We ran DFT-PBEsol on hexagonal K2Be2AsSb (P-6m2) (remark: without LO-TO splitting) and found that its highest zone-center phonon is 586 cm-1.
When SnWO5 (Cm) is calculated with DFT-PBEsol (remark: without LO-TO splitting), the highest zone-center phonon is 914 cm-1.
We ran PET-OMat-S (machine-learned potential) on HfW2ZrSi4 (Pm) (remark: without LO-TO splitting) and found that its highest zone-center phonon is 440 cm-1.
When SbGaAlP3 (Imm2) is calculated with PET-MAD-S 1.6 (machine-learned potential) (remark: without LO-TO splitting), the highest zone-center phonon is 413 cm-1.
We ran DFT-PBE on an atomically thin sheet of HfBiCl (remark: without LO-TO splitting) and found that its highest zone-center phonon is 278 cm-1.
When cubic ordered Mg0.5Cd0.5Ag (Fm-3m) is calculated with PET-OMat-S (machine-learned potential) (remark: without LO-TO splitting), the highest zone-center phonon is 194 cm-1.
We ran DFT (r2SCAN) on vacancy-ordered double perovskite Rb2TiCl6 (Fm-3m) (remark: without LO-TO splitting) and found that its highest zone-center phonon is 329 cm-1.
We ran DFT (r2SCAN) on CuPt-ordered Ga0.5Al0.5As (at 2 GPa) (remark: without LO-TO splitting) and found that its highest zone-center phonon is 375 cm-1.
We ran DFT-PBEsol on orthorhombic In2GaN2Sb (Imm2) (remark: without LO-TO splitting) and found that its highest zone-center phonon is 538 cm-1.
When trigonal ordered Ge0.625Si0.375 (P3m1) is calculated with DFT-PBE (remark: without LO-TO splitting), the highest zone-center phonon is 456 cm-1.
We ran PET-OMat-S (machine-learned potential) on CoPdSi2Ge2 (R-3m) (remark: without LO-TO splitting) and found that its highest zone-center phonon is 317 cm-1.
We ran DFT-PBEsol on tetragonal ZrSiS (P4/nmm) (+1.6% biaxial strain in the (110) plane) (remark: without LO-TO splitting) and found that its highest zone-center phonon is 384 cm-1. As measured, unstrained ZrSiS (tetragonal PbFCl-type, P4/nmm) has a highest zone-centre phonon of 347 cm⁻¹ (single crystal, 300 K, Raman spectroscopy).
When monoclinic HfWO4 (Pc) is calculated with PET-OMat-S (machine-learned potential) (remark: without LO-TO splitting), the highest zone-center phonon is 755 cm-1.
When tetragonal ordered Al0.2Sc0.8N (I4/m) is calculated with PET-OMat-S (machine-learned potential) (remark: without LO-TO splitting), the highest zone-center phonon is 583 cm-1.
We ran DFT-PBEsol on sinoite (Si2N2O) (-1.5% biaxial strain in the (001) plane) (remark: without LO-TO splitting) and found that its highest zone-center phonon is 1074 cm-1.
When rhombohedral KYF4 (R-3m) is calculated with DFT-PBE (remark: without LO-TO splitting), the highest zone-center phonon is 436 cm-1.
We ran PBE+D3 on wurtzite SiC (remark: without LO-TO splitting) and found that its highest zone-center phonon is 827 cm-1. In experiments on SiC (3-layer polytype, F-43m), the highest zone-centre phonon is 795 cm⁻¹ (Raman).
When B27 TiSi (-0.5% uniaxial strain along [010]) is calculated with DFT-PBEsol (remark: without LO-TO splitting), the highest zone-center phonon is 468 cm-1.
We ran MACE-MPA-0 (machine-learned potential) on sphalerite (ZnS) (remark: without LO-TO splitting) and found that its highest zone-center phonon is 251 cm-1. When it is measured, the highest zone-centre phonon is 277.5 cm⁻¹ (16 K, Raman scattering).
When trigonal PbCdSeTe (P3m1) is calculated with MACE-MPA-0 (machine-learned potential) (remark: without LO-TO splitting), the highest zone-center phonon is 140 cm-1.
We ran PET-OMat-S (machine-learned potential) on orthorhombic TlInAsBr (Fmmm) (remark: without LO-TO splitting) and found that its highest zone-center phonon is 205 cm-1.
When tetragonal NaAlSi (P4/nmm) (+0.75% uniaxial strain along [001]) is calculated with DFT-PBEsol (remark: without LO-TO splitting), the highest zone-center phonon is 399 cm-1.
When SnGe2SiO8 (C2/m) is calculated with DFT-PBEsol (remark: without LO-TO splitting), the highest zone-center phonon is 816 cm-1.
When GdScO3 (P3m1) is calculated with SevenNet-0 (machine-learned potential) (remark: without LO-TO splitting), the highest zone-center phonon is 560 cm-1. In the lab, GdScO3 (Pnma) shows a highest zone-centre phonon of 669 cm⁻¹ (single crystal, polarized Raman scattering at room temperature).
When ZrSe2 (Fm-3m) is calculated with DFT-PBEsol (remark: without LO-TO splitting), the highest zone-center phonon is 160 cm-1.
When zinc-blende Si0.5Ge0.5 (F-43m) (-2.25% biaxial strain in the (001) plane) is calculated with Tersoff (force field) (remark: without LO-TO splitting), the highest zone-center phonon is 467 cm-1. Experimentally, Si0.5Ge0.5 (diamond-type random alloy, Fd-3m) has a highest zone-centre phonon of 490 cm⁻¹ (film, 300 K, Raman scattering).
We ran PET-OMat-S (machine-learned potential) on orthorhombic FeCoB2 (Imma) (remark: without LO-TO splitting) and found that its highest zone-center phonon is 736 cm-1.
When c-BAs is calculated with GFN1-xTB (tight binding) (remark: without LO-TO splitting), the highest zone-center phonon is 703 cm-1. In the lab, it shows a highest zone-centre phonon of 698 cm⁻¹ (zinc blende, single crystal, 294 K, Raman spectroscopy).
We ran DFT-PBE on trigonal Al2NP (P3m1) (remark: without LO-TO splitting) and found that its highest zone-center phonon is 631 cm-1.
When orthorhombic YNbO4 (Cmmm) is calculated with PET-OMat-S (machine-learned potential) (remark: without LO-TO splitting), the highest zone-center phonon is 757 cm-1. Experimentally, YNbO4 (M fergusonite (monoclinic), C2/c) has a highest zone-centre phonon of 832 cm⁻¹ (Raman-active modes only, Raman spectroscopy).
When GaAl2As3 (P3m1) (on the lattice of GaAl2P3) is calculated with DFT-PBEsol (remark: without LO-TO splitting), the highest zone-center phonon is 420 cm-1.
We ran DFT-PBEsol on trigonal TiMo3CN3 (P3m1) (remark: without LO-TO splitting) and found that its highest zone-center phonon is 696 cm-1.